According to PBE, Ta₂W₂Mo (space group No. 107) ((001) plane strained biaxially by +3%) has an energy relative to the unstrained cell of 40.15 meV/atom and a mean in-plane stress, positive in tension of 12.28 GPa. At the r2SCAN level, ordered InTe₀.₅S₀.₅ (space group No. 69) ((001) plane strained biaxially by -1%) shows a lattice constant a of 6.915 Å, a lattice constant b of 11.63 Å, a lattice constant c of 11.86 Å, a density of 5.424 g/cm³, a mean distance to the nearest neighbour of 2.818 Å and a shortest distance from Te to its first shell of neighbours of 2.806 Å. According to PBEsol, AgCu2Ti (space group F-43m) has a calculated band gap of 0.0 eV. At the PBEsol level, rock-salt zirconium nitride (space group No. 225) shows a bulk modulus of 271 GPa. In experiments on it, the bulk modulus is 216 GPa (single crystal, from measured single-crystal elastic constants). At the GLLB-SC level, tetragonal zirconium dioxide ([110]–[001] shear strain: +3.38%) (remark: doubtful) shows a hole mass (harmonic mean over directions) of 1.797 m_e. At the PBEsol level, low quartz (silica) ((0001) plane strained biaxially by +0.5%) (remark: doubtful) shows a hole mass (harmonic mean over directions) of 3.280 m_e. According to TPSS, In₅AlP₆ (space group No. 71) has a density of states within about 0.4 eV of the Fermi level of 0.407 states/eV per atom. At the GW (G0W0@PBE) level, Ga₃PAs₂ (space group No. 156) shows a calculated smallest direct gap of 1.334 eV.